Calculated properties

Calculations on In₃AlP₄ (I-42m) with RPBE yield a formation energy of -0.3 eV/atom.
Calculations on InAlPSb (P3m1) ((11-20) in-plane biaxial strain of +2.25%, no out-of-plane cell relaxation) with PET-OMAD-S (machine-learned potential) (remark: without LO-TO splitting) yield a highest zone-center phonon of 374 cm-1.
Experiment gives ZnSe (F-43m) a shear modulus of 29.1 GPa, a Young's modulus of 67 GPa (polycrystal, standard CVD), a C11 of 82.6 GPa (cubic) and a C44 of 40.7 GPa (cubic, single crystal, 298 K). Calculations on zinc-blende ZnSe (F-43m) with vdW-DF-C09 yield a shear modulus (Hill average) of 21.05 GPa, a Young's modulus (Hill average) of 57.17 GPa, an elastic constant C11 of 84.49 GPa and an elastic constant C44 of 29.00 GPa.
Calculations on MoSeTe (P3m1) ((0001) in-plane biaxial strain of +1.5%, no out-of-plane cell relaxation) with LDA (remark: doubtful: the gap is so narrow that the bands may be crossed or inverted) yield a calculated band gap of 0.1 eV.